Calculations on InAl7N8 (P3m1) with HSE06@PBE yield a calculated direct gap Eg,dir of 2.596 eV.
Calculations on cubic lead hafnium oxide with RPBE yield a calculated direct gap Eg,dir of 2.599 eV. As measured, PbHfO3 (perovskite, Pbam) has a band gap of 3.4 eV (optical measurement).
Calculations on Pb3ZrTi2O9 (lead zirconium titanium oxide) (#123) with HSEsol yield a calculated direct gap Eg,dir of 2.918 eV.
Calculations on NaBiSn2O6 (sodium bismuth tin oxide) (#99) with HSE06 hybrid DFT yield a calculated direct gap Eg,dir of 3.307 eV.